Simulation summary

In3SnPSe3 (P3m1, No. 156)
functional: rev-vdW-DF2
energy of formation: -0.35 eV per atom

TlPdTe (P213, No. 198)
functional: r2SCAN
energy of formation: -0.29 eV per atom

NaTaO3 (R3m, No. 160)
functional: r²SCAN+rVV10
energy of formation: -2.91 eV per atom
lab value: NaTaO3 (orthorhombic perovskite, Pnma): formation enthalpy = -1378 kJ/mol (powder, 298 K, oxide melt solution calorimetry with thermochemical cycle)

chalcopyrite CuAlTe2
functional: r²SCAN+rVV10
energy of formation: -0.40 eV per atom

Re3BeAlSi4 (I4mm, No. 107)
functional: HSE06
energy of formation: -0.54 eV per atom

K2SnO3 (Cmc21)
functional: r2SCAN
energy of formation: -1.78 eV per atom

Cs2Cu2HfSe4 (C222, No. 21)
functional: r²SCAN+rVV10
energy of formation: -1.16 eV per atom

2H-WSe2 (P63/mmc)
functional: r²SCAN+D4
energy of formation: -0.62 eV per atom
lab value: formation enthalpy = -190.2 kJ/mol (298.15 K, third-law evaluation of vapour pressures at 1173-1423 K, uncertainty 10 kJ/mol, Knudsen effusion)

CaIn4I6 (P4/mnc, No. 128)
functional: r²SCAN+rVV10
energy of formation: -0.86 eV per atom

ThNBr (P4/nmm, No. 129)
functional: r²SCAN+rVV10
energy of formation: -2.27 eV per atom

BaLaO(BO3) (P-6m2)
functional: r2SCAN
energy of formation: -3.27 eV per atom

Na2CdSe2 (I-42d)
functional: r²SCAN+rVV10
energy of formation: -1.04 eV per atom